DFT results

Q: What does r²SCAN give for CdLiBO$_3$ [P$\bar{6}$, no. 174]?
A: The average volume per atom is 10.8 Å^3/atom.
In experiments on CdLiBO3 (P-6), the volume is 10.88 Å³/atom (diffraction).

Task: estimate the r²SCAN result for calciotantite (Ta$_4$CaO$_{11}$).
Answer: bulk modulus 189 GPa

Q: What does r²SCAN give for rock-salt ThC?
A: The r2SCAN electron-phonon resistivity at 300 K in the lowest-resistivity direction is 54.05 micro-ohm cm, the resistivity ratio of the least conductive to the most conductive direction at the r2SCAN level is 1, the phonon-limited resistivity at 77 K from the Ziman formula (r2SCAN) is 6.29 micro-ohm cm, the temperature coefficient of resistivity (TCR) due to electron-phonon scattering at 300 K, calculated with r2SCAN is 0.392 % per K, the Drude momentum relaxation time at T = 300 K calculated with r²SCAN is 7.7 fs and the plasma energy ħω_p (r2SCAN) is 3.42 eV.

Task: estimate the r2SCAN+rVV10 result for K$_4$Li$_3$Be$_3$BF$_{16}$ [P$\bar{4}$3n, no. 218].
Answer: frequency of the lowest Γ-point optical mode -28 cm-1 and top of the phonon spectrum at Γ with the LO–TO correction applied 1093 cm-1

Q: What does r²SCAN give for GaCuLa [P$\bar{6}$m2, no. 187]?
A: The average volume per atom is 22.1 Å^3/atom.

Q: What does Boltzmann equation in PET-MAD, on a structure that the potential relaxed and DFT didn't give for TiCu$_4$Te$_3$Se [R3m, no. 160] (temperature: 300)?
A: The off-diagonal share of the lattice thermal conductivity at 300 K in an MLIP-based BTE calculation is 3 %, the relative weight of the four-phonon channel in the scattering of phonons that carry heat, from MLIP-based Boltzmann transport at 300 K is 14 %, the Λ$_{50}$ at 300 K (phonon BTE, MLIP) is 123.4 nm, the aa component of the lattice thermal conductivity tensor at 300 K (phonon Boltzmann equation, ML interatomic potential) is 4.15 W/m-K, the lattice thermal conductivity along the b axis at 300 K from the Boltzmann transport equation with a machine-learning potential is 4.15 W/m-K and the phonon thermal conductivity along the c axis at 300 K from the BTE with an ML potential is 4.18 W/m-K.

Task: estimate the HSE result for As$_2$S$_3$ [C2, no. 5].
Answer: calculated E$_{gap}$ 2.01 eV
In experiments on As2S3 (phase not stated), the band gap is 2.5 eV (single crystal, indirect, optical absorption).

Task: estimate the r2SCAN+rVV10 result for IrI2Cl [P-1, no. 2].
Answer: frequency of the lowest Γ-point optical mode 60 cm-1 and top of the phonon spectrum at Γ with the LO–TO correction applied 290 cm-1

Q: What does r2SCAN with independent particles and HSE06's gap give for LiMg2TcN4 [Pnma]?
A: The independent-particle electronic dielectric constant is 5.73, the Abbe number V$_d$ is 9.1, the difference in optical absorption threshold between polarizations is 0.03 eV, the maximum theoretical power conversion efficiency (PCE) of a solar absorber layer 500 nm thick is 3.6 % and the α at λ = 589 nm is 0.00 per μm.

Q: What does r2SCAN+rVV10 give for Zr$_3$Cs$_4$Se$_{14}$ [C2/c, no. 15]?
A: The average volume per atom is 32.6 Å^3/atom.
In the lab, it shows a volume of 31.93 Å³/atom (153 K, diffraction).

Task: estimate the r²SCAN result for SnZnLa$_2$O$_6$ [R$\bar{3}$, no. 148].
Answer: average volume per atom 13.0 Å^3/atom

Task: estimate the r²SCAN result for NbTiS$_4$ [Pmma, no. 51].
Answer: ΔH$_f$ -1.25 eV atom⁻¹

Task: estimate the r2SCAN+rVV10 result for BiHg$_2$Ba [Fm$\bar{3}$m, no. 225].
Answer: theoretical density 10.21 g/cm3, energy relative to the most stable decomposition products 28 meV atom⁻¹, atomisation energy per atom 2.14 eV atom⁻¹ and density of states at the Fermi level 0.64 per eV per atom

Q: What does r²SCAN give for NaCu3O2 [R-3m]?
A: The ΔH$_f$ is -0.71 eV atom⁻¹.

Q: What does r²SCAN give for TiZr$_2$Br$_6$ [Cm, no. 8]?
A: The m*$_{DOS}$,e is 2.82 m0, the electron effective mass in the lightest direction is 0.86 m0, the maximum directional electron effective mass is 1.19 m0, the energy of the next band above the CBM at the same k-point, relative to the CBM is 0.14 eV, the valence-band DOS effective mass is 3.34 m0 and the effective hole mass m$_h$* along the direction of smallest mass is 0.52 m0.

Task: estimate the r²SCAN result for Ag2HgAl2Se5 [Cm].
Answer: calculated E$_{gap}$ 0.49 eV

Task: estimate the r²SCAN result for TlLi$_3$F$_6$ [R3, no. 146].
Answer: ion-clamped dielectric constant 2.39, frequency of the lowest Γ-point optical mode 124 cm-1 and top of the phonon spectrum at Γ with the LO–TO correction applied 560 cm-1

Task: estimate the PBEsol with the coupling to phonons result for CaRh2Ge2 [I4/mmm].
Answer: Sommerfeld constant γ 4.12 mJ/(mol K²)

Q: What does r2SCAN+rVV10 give for InPb$_2$LiS$_4$ [C2/m, no. 12] (remark: without LO-TO splitting)?
A: The highest optical phonon frequency at Γ is 270 cm-1.

Task: estimate the r²SCAN result for Al$_2$TcMo$_2$Si$_4$ [C222, no. 21].
Answer: theoretical density 6.19 g/cm3, energy relative to the most stable decomposition products 22 meV atom⁻¹, atomisation energy per atom 5.32 eV atom⁻¹ and density of states at the Fermi level 0.28 per eV per atom

Q: What does HSE give for AlBiBr$_6$ [P$\bar{1}$, no. 2]?
A: The calculated E$_{gap}$ is 3.64 eV.

Task: estimate the r²SCAN result for NiY$_3$C$_4$ [Immm, no. 71].
Answer: ΔH$_f$ -0.33 eV atom⁻¹

Task: estimate the DD-r2SCANH with spin-orbit coupling result for V$_2$Ta$_2$SrO$_{11}$ [Cm, no. 8].
Answer: lowest direct band-to-band transition energy minus band gap in DD-r2SCANH 0.00 eV

Task: estimate the r²SCAN result for Ba2Pd3Pt [R-3m].
Answer: ΔH$_f$ -0.71 eV atom⁻¹